Within GFN1-xTB (tight binding), tetragonal ZrSi4GeN8 (space group #82) (+0.8% (001) biaxial strain) is found to have an electron band mass of 5.19 mₑ.
tetragonal SrCaTi2O6 (space group #121) (12 GPa) was studied in DFT-PBEsol (remark: doubtful), where its c lattice constant equals 7.716 Å.
Rb3Cl2Br (space group P-6m2) was studied in PBE+D3(BJ), where its compression modulus equals 16 GPa.
Within DFT (LDA), wurtzite SiGe (+2.4% (11-20) biaxial strain) is found to have a softest optical mode frequency at q = 0 (negative if unstable) of 73.11 cm⁻¹.
Within DFT-r2SCAN, rhombohedral MgCoO2 (space group #166) is found to have a ΔEf of -2.08 eV atom⁻¹.
Within DFT (LDA), tetragonal NaAlSi (space group #129) (uniaxial strain ε = -0.75% along [001]) is found to have a near-Fermi-level density of states (DOS, window half-width ≈ 0.2 eV) of 0.141 states/eV per atom, a strain energy per atom of 0.190 meV atom⁻¹ and a uniaxial stress σ (positive in tension) of -0.497 GPa.
Within DFT-PBEsol, perovskite SrSnO3 (space group #62) is found to have a volume per atom of 13.3 Å^3/atom. As measured, it has a volume of 13.13 Å³/atom (diffraction).
tetragonal Ba2FeSnO6 (space group #123) (uniaxial [001] strain of -2.25%, laterally clamped) was studied in DFT-PBE (remark: doubtful), where its near-Fermi-level density of states (DOS, window half-width ≈ 0.2 eV) equals 0.091 states/eV per atom and its spin polarization ratio near the Fermi energy equals 13.72 %.
Within DFT-PBE, tetragonal Na2Zn (space group #140) is found to have a compression modulus of 14 GPa.
Within DFT-r2SCAN, NbMo3S8 (space group P-6m2) (remark: doubtful: it includes the strain energy of another functional's geometry) is found to have a ΔEf of -1.01 eV atom⁻¹.
Within SevenNet-0 (machine-learned potential), AuLaO2 (space group P63/mmc) is found to have a ΔEf of -2.23 eV atom⁻¹.
Within DFT-PBE, tetragonal W4NbC5 (space group #139) is found to have a ρ of 13.84 g/cm^3, a mean NN distance of 2.172 Å, a cell length a of 3.111 Å, a c lattice constant of 22.04 Å and an average nearest-neighbor distance at the 6-coordinate W site of 2.200 Å.
Within DFT-r2SCAN, trigonal Cd5HgS6 (space group #156) is found to have an electron band mass of 0.13 mₑ.
Cu2BiMn3O8 (space group P31c) was studied in PBE+U, where its total magnetic moment per atom equals 0.71 μB per atom.
trigonal W2SSeTe2 (space group #156) was studied in DFT (LDA), where its softest optical mode frequency at q = 0 (negative if unstable) equals 28.93 cm⁻¹.
orthorhombic PtIrGe2 (space group #26) (+1.6% (001) biaxial strain) was studied in TPSS, where its near-Fermi-level density of states (DOS, window half-width ≈ 0.2 eV) equals 0.167 states/eV per atom, its strain energy per atom equals 6.691 meV atom⁻¹ and its mean in-plane stress σ∥ (positive = tensile) equals 4.160 GPa.